Calculated properties

| Crystal | Symmetry | System | Method | Remark | Result | lab value |
|---|---|---|---|---|---|---|
| Mn2Sb | No. 129 | - | DFT-LDA | not the ground state | magnetic moment 1.5 μB per atom | saturation moment per atom = 0.553 μB (polycrystal, SQUID magnetometry) |
| ordered W0.5Mo0.5N | No. 164 | - | DFT (PBEsol) | - | formation energy -0.5 eV per atom | - |
| open-framework Si (Si24) | Cmcm | +3% biaxial strain in the (100) plane | spline MEAM (force field) | - | energy relative to the unstrained cell 22.42 meV/atom; mean in-plane stress, positive in tension 4.092 GPa | - |
| ordered Sn0.5Ge0.5Se2 | No. 113 | - | DFT (PBEsol) | - | lowest optical phonon at the zone centre (negative if imaginary) -74.88 cm⁻¹ | - |
| NiAs-type AuSn | - | - | r2SCAN meta-GGA | - | elastic Debye temperature 167.4 K | - |
| Fe2O3 | No. 167 | under biaxial strain of +2% in the (0001) plane | rigid-ion Morse (force field) | - | energy relative to the unstrained cell 9.296 meV/atom; mean in-plane stress, positive in tension 7.689 GPa | - |
| Ga2AlPAs2 | I-4m2 | - | PET-MAD-S 1.6 (machine-learned potential) | - | volume 22 Å³ per atom | - |
| NiSBr | - | two-dimensional structure, constrained to the CrSBr lattice | DFT (PBE) | - | density of states within about 0.2 eV of the Fermi level 0.603 states/eV per atom | - |
| half-Heusler ZrCoSb | - | - | DFT (PBEsol) | - | lowest optical phonon at the zone centre (negative if imaginary) 207.9 cm⁻¹; mean electronic relative permittivity 18.21; long-wavelength refractive index (mean over directions) 4.268; birefringence (extraordinary less ordinary index) 0.000 | - |
| ordered Ge0.125Si0.875 | No. 146 | under biaxial strain of +2.4% in the (0001) plane | PET-OMat-S (machine-learned potential) | - | energy relative to the unstrained cell 10.47 meV/atom; mean in-plane stress, positive in tension 3.546 GPa | - |
| LiGaSe2 | No. 8 | - | r2SCAN meta-GGA | doubtful: it includes the strain energy of another functional's geometry | energy relative to the I-42d order 116.9 meV/atom | - |
| ordered In0.25Ga0.75Te0.25Se0.75 | No. 156 | +1% [11-20] uniaxial strain | PBE+D3(BJ) | - | lowest optical phonon at the zone centre (negative if imaginary) 17.71 cm⁻¹ | - |
| La2FeAlO6 | No. 123 | - | r2SCAN+rVV10 | - | density of states within about 0.2 eV of the Fermi level 0.236 states/eV per atom; spin polarisation near the Fermi level -53.75 % | - |
| CoAg | No. 187 | opposite spins on successive (10-10) layers | revPBE | - | density of states within about 0.4 eV of the Fermi level 1.446 states/eV per atom; largest spin moment on one atom 1.795 μB; energy relative to the ferromagnetic start 193.2 meV per Co atom | - |
| ordered Ta2Se0.5Te0.5 | - | two-dimensional structure, uniaxially strained in-plane by +1.5%, normal to a shortest lattice vector | DFT (PBEsol) | - | work function 3.9 eV | - |
| ordered Sn0.5Ge0.5S2 | No. 10 | under +4.5% shear between [010] and [001] | DFT-LDA | - | hole mass (harmonic mean over directions) 0.759 m_e; energy relative to the unstrained cell 7.204 meV/atom; shear stress 2.568 GPa | - |
| Zr2CN | No. 123 | - | DFT (PBE) | - | density of states within about 0.4 eV of the Fermi level 0.256 states/eV per atom | - |
| Ta2O5 | No. 25 | -0.5% [100] uniaxial strain | MACE-MPA-0 (machine-learned potential) | doubtful | energy relative to the unstrained cell 0.684 meV/atom; uniaxial stress, positive in tension -3.430 GPa | - |
| NaCl-type CuO | - | - | DFT (PBE) | doubtful: it includes the strain energy of another functional's geometry | energy relative to the P42/mmc structure 180.9 meV/atom | - |
| Y2PtZn | No. 123 | - | BLYP | - | volume 23 Å³ per atom | - |
| TaNb3N4 | Cmmm | - | DFT (PBE) | - | density of states within about 0.2 eV of the Fermi level 0.465 states/eV per atom | - |
| TiTa3C4 | No. 156 | - | WC | doubtful: it includes the strain energy of another functional's geometry | formation energy -0.1 eV per atom | - |
| Cd2HfSnO6 | No. 146 | - | SevenNet-0 (machine-learned potential) | - | bulk modulus 153 GPa | - |
| HfWO4 | No. 123 | - | DFT (PBE) | - | volume 10 Å³ per atom | - |